Calculations on Nb2CN [P3m1] with DFT-HSE06 yield a V/N of 13.4 Å^3/atom.
With DFT-r2SCAN, we obtain for ZnCuHf4N2 [P-6m2] a N(E) within ~0.2 eV of E_F of 0.561 states/eV per atom.
With Stillinger-Weber (force field), we obtain for hexagonal CdTe (P = 8 GPa) a V/N of 27.8 Å^3/atom. Measurements on CdTe (F-43m) at ambient pressure find a volume of 34.01 Å³/atom (diffraction).
With PET-OMAD-S (machine-learned potential), we obtain for CdSiPAs [I212121] a shear modulus (VRH average) of 33.54 GPa, a Hill-averaged Young's modulus of 87.15 GPa, a Poisson's ratio from the Hill-averaged bulk and shear moduli of 0.299, a longitudinal acoustic velocity (polycrystalline average) of 5.047 km s⁻¹, a v_t (polycrystal) of 2.701 km s⁻¹ and a Θ_D (elastic) of 319.3 K.
Calculations on AlNi2 [Cmc21] (P = 10 GPa) with r2SCAN-L yield a N(E) within ~0.2 eV of E_F of 0.709 states/eV per atom.
Calculations on In3BN2P2 [P-4m2] with MACE-MPA-0 (machine-learned potential) (remark: without LO-TO splitting) yield a maximum zone-center phonon frequency (no LO-TO splitting) of 470 cm^-1.
With HSEsol, we obtain for La2IrNi [R3m] a computed VBM–CBM gap of 0.00 eV.
Calculations on Li2LuO6Br [R-3] (at 8 GPa) with DFT-r2SCAN yield a static dielectric constant κ of 13.0.
Calculations on TlCdF6 [P-1] with r2SCAN+D3(BJ) yield a computed VBM–CBM gap of 0.00 eV.
With OFR2, we obtain for GaAlB2N4 [Amm2] (+0.8% biaxial strain in the (001) plane) a strain energy of 1.379 meV atom⁻¹ and a mean in-plane stress σ_∥ (positive = tensile) of 3.647 GPa.
With PET-OMat-S+D3(BJ) (machine-learned potential), we obtain for InCd2KSe2S2 [Fmm2] a compression modulus of 29 GPa.
Calculations on Zr2TaNbGe2 [Immm] (-1.5% biaxial strain in the (001) plane) with HISS yield a V/N of 18.0 Å^3/atom.
Calculations on AuRb2H5 [I4mm] with SevenNet-0+D3(BJ) (machine-learned potential) (remark: doubtful: it relaxed to a cell whose proportions differ from the given one's by over 8%) yield a V/N of 18.8 Å^3/atom.
With WC, we obtain for LiTi3 [P4/mmm] a N(E) within ~0.2 eV of E_F of 1.206 states/eV per atom and a Fermi velocity averaged over the Fermi surface of 1.689 10⁵ m/s.
With r2SCAN+rVV10, we obtain for GaInTe2S [Cm] a formation energy from the elements of -0.48 eV per atom.
Calculations on V3P [Pm-3n] with DFT-HSE06 yield a V/N of 12.0 Å^3/atom.